Calculated properties

Na5Ag3Se4 [P-43m] / DFT-PBEsol / compression modulus 42 GPa
Sr2Pt2Cd [Immm], (100) surface, 4.5 Å film / DFT (LDA) (remark: doubtful: it includes the strain energy of another functional's geometry) / surface energy per unit area 0.88 J/m^2
alpha-quartz GeO2 [P3221], N substituting for O, 5.56% N / DFT-PBEsol / computed largest E$_{g}$ near the Fermi energy 1.609 eV / computed E$_{gap}$ (HOMO-LUMO) 1.078 eV; vs experimental value: undoped GeO2 (hexagonal, quartz type, P3121): band gap = 6.6 eV
PtNi$_{3}$ [C2/m, #12] / DFT-PBE / magnetization M 0.60 μB/atom; vs experimental value: Ni0.75Pt0.25 (alloy): saturation moment per atom = 0.44 μB
Na$_{2}$Sb$_{4}$O$_{11}$ [R$\bar{3}$c, #167], neutral missing O atom (V$_\text{O}$) (site 3 of 3), 34-atom cell / HSE06@PBE / computed largest E$_{g}$ near the Fermi energy 1.852 eV / computed E$_{gap}$ (HOMO-LUMO) 1.852 eV
TaTi$_{2}$Se$_{6}$ [C2/m, #12], two-dimensional crystal, 1 layer / r2SCAN+rVV10 / computed bandgap energy 0.00 eV
CdAl2HfO6 [P-3m1], (11-20) surface, 6.8 Å film / HSE06@PBE / computed bandgap energy 3.74 eV
Ba$_{3}$N [P6$_{3}$/mcm, #193], Sr dopant on a Ba site (Sr$_\text{Ba}$), 1 in 18 / BLYP / substitutional energy -0.12 eV
cobalt monoaluminide(11$\bar{2}$0) surface [P$\bar{6}$m2, #187], 5.4 Å film / MACE-MPA-0 (machine-learned potential) / surface energy per unit area 1.85 J/m^2
In$_{4}$GaSbAs$_{4}$ [Imm2, #44] / PET-OMat-S (machine-learned potential) / G$_{H}$ 25.82 GPa / polycrystalline Young's modulus (Hill) 65.52 GPa / highest Γ-point phonon frequency of the simulation cell 226.8 cm⁻¹ / ΔE$_{mix}$ vs. Imm2 In$_{4}$GaSb$_{5}$ and Imm2 In$_{4}$GaAs$_{5}$ 0.441 meV atom⁻¹ / Voigt-Reuss-Hill Poisson ratio ν$_{VRH}$ 0.269 / theoretical Vickers hardness (H$_{v}$, empirical model) 3.899 GPa
Hg2ZnSeTe2 [Imm2], (100) surface, 6.6 Å film / PBE+D3(BJ) / EA 4.19 eV
GaAl$_{2}$As$_{2}$Sb(010) surface [Cm, #8], 8.4 Å film / DFT-HSE06 / EA 3.82 eV
C-type lanthanum sesquioxide / SevenNet-0 (machine-learned potential) / formation energy from the elements -3.51 eV per atom; vs experimental value: La2O3 (P-3m1): formation enthalpy = -1790 kJ/mol (298 K)
O1-nickel(IV) oxide [P$\bar{3}$m1, #164], two-dimensional crystal, 4 layers / PBE+D3(BJ) / average distance from each atom to its closest neighbor 1.880 Å / distance between the outermost atomic planes 15.24 Å / mean spacing of neighbouring layers 4.449 Å
AgCdAsS$_{3}$ [Cc, #9] / optB88-vdW / computed bandgap energy 1.26 eV; vs experimental value: AgCdAsS3 (C2/c): band gap = 2.2 eV (powder)
TaVSe$_{8}$ [P422, #89] / SevenNet-l3i5 (machine-learned potential) / V/N 22.9 Å³ per atom
beta-cobalt metal(111) surface, 16.0 Å film / revPBE / work function φ 4.63 eV; vs experimental value: Co (fcc, Fm-3m): work function = 5 eV
YAlInN$_{3}$(11$\bar{2}$0) surface [P3m1, #156], 9.7 Å film / DFT-r2SCAN / surface energy per unit area 1.59 J/m^2
Mo$_{2}$SeTe$_{3}$ [P3m1, #156], S dopant on a Se site (S$_\text{Se}$), 1 in 4 / PET-MAD-S 1.6 (machine-learned potential) (remark: doubtful: it includes the strain energy of another functional's geometry) / substitutional energy -0.19 eV
LaGa$_{2}$ [P6/mmm, #191] / r2SCAN+D3(BJ) / density of electronic states g(E) within roughly 0.2 eV on either side of the Fermi level 0.453 states/eV per atom / mean magnitude of the group velocity on the Fermi surface 5.198 10⁵ m/s
bcc elemental iron(110) surface, 12.0 Å film / DFT-PBE / surface energy per unit area 2.45 J/m^2; vs experimental value: Fe (bcc, Im-3m): mean surface energy = 2.1 J/m²
Mg$_{2}$SnSiO$_{6}$ [R3, #146], In dopant on a Si site (In$_\text{Si}$), 1 in 4 / DFT-r2SCAN / lattice parameter a 5.099 Å / c-axis lattice parameter 13.87 Å / mean distance between the dopant and its 6 nearest neighbours 2.130 Å / relative change in volume per atom 4.688 %
NaInF$_{4}$(11$\bar{2}$0) surface [R$\bar{3}$m, #166], 3.9 Å film / DFT (LDA) (remark: doubtful: it includes the strain energy of another functional's geometry) / surface energy per unit area 0.34 J/m^2
tungsten monocarbide(001) surface [Cmcm, #63], 4.5 Å film / DFT-PBEsol / work function φ 4.61 eV; vs experimental value: WC (P-6m2): work function = 3.6 eV (Richardson constant 2.7 A/cm2K2)